Computed values

1. NiSrSeO6 in P312, No. 149, on the lattice of SrNiTeO6: DD-RSH-CAM computed bandgap 3.75 eV
2. In3NaSb2Te2 in P-4m2, No. 115, on the lattice of AgIn3Sb2Te2: B3LYP computed direct band gap 1.393 eV
3. Ga4Cd3NiCa2 in P-4m2, No. 115: MACE-MPA-0 (machine-learned potential) enthalpy of formation -0.25 eV per atom
4. FeI3 (iron triiodide) in C2/m, No. 12: HSE06 computed bandgap 1.41 eV
5. C14H4S12 in P2_1, No. 4, -0.8% uniaxial strain along [100]: r2SCAN+D4 atomic volume 15.9 Å³/atom; vs experimental value: unstrained C14H4S12 (P21): volume 16.21 Å³/atom (210 K, diffraction)
6. wurtzite zinc telluride in P6_3mc, No. 186, +3% biaxial strain in the (11-20) plane, other dimensions held: AM05 hole effective mass (harmonic mean over directions) 0.186 m₀; vs experimental value: unstrained ZnTe (zincblende, F-43m): hole mass 0.65 m_e (300 K)
7. Li4H16As3PC4O12 in P1, No. 1: rVV10 (remark: doubtful: the cell isn't fully relaxed) CBM effective mass 0.59 m₀
8. PtSn2Se6 in C2/m, No. 12: rSCAN computed bandgap 0.70 eV
9. W4Mn8TiTa3 in Pm-3m, No. 221: PBEsol N(E) within ~0.4 eV of E_F 0.990 states/eV per atom
10. AlB4N5 in Imm2: BEEF-vdW (remark: doubtful) CBM effective mass 0.42 m₀
11. Y2O in P-3m1, on the lattice of Sc2O: r²SCAN bulk modulus 185 GPa
12. PSF3 (trifluorophosphine sulfide) in Pmn2_1, No. 31: SevenNet-0+D3(BJ) (machine-learned potential) (remark: doubtful: it relaxed to a cell whose proportions differ from the given one's by over 8%) enthalpy of formation -1.94 eV per atom